Computed values

formula, space group, case, experimental value, method, remark, result
Ge2V2Te5, P-3m1, -, -, DFT-LDA, -, formation energy from the elements -0.08 eV/atom
ScInY2O6, #146, (10-10) in-plane biaxial strain of -2%, -, DFT (PBEsol), doubtful, orientationally averaged effective hole mass (harmonic average) 2.529 m_0
Pb2FeTaO6, #123, -, "Pb2FeTaO6 (alloy, R3m): ordered moment = 3.08 μB (for Fe, 10 K, neutron powder diffraction)", DFT (PBE), -, DOS near EF (about ±0.2 eV) 0.229 states/eV per atom; spin polarization near the Fermi level -53.21 %; largest single-site spin moment (m_max) 3.652 Bohr magnetons
WMo2C3, #187, -, -, DFT-LDA, -, DOS near EF (about ±0.4 eV) 0.206 states/eV per atom
Zr5CN4, #166, -, -, PET-MAD-S 1.6 (machine-learned potential), -, lowest optical phonon frequency at Γ (imaginary shown as negative) 101.5 1/cm
Zr2FeBiTe2, #115, (001) in-plane biaxial strain of -1.5%, -, MACE-MPA-0 (machine-learned potential), -, volume per atom 22.6 Å^3/atom
NaBiSn2O6, #99, -, -, MACE-MPA-0 (machine-learned potential), -, lowest optical phonon frequency at Γ (imaginary shown as negative) -72.55 1/cm
Ruddlesden-Popper Sr2ZrO4, I4/mmm, -2.4% uniaxial strain along [001], -, WC, -, volume per atom 15.1 Å^3/atom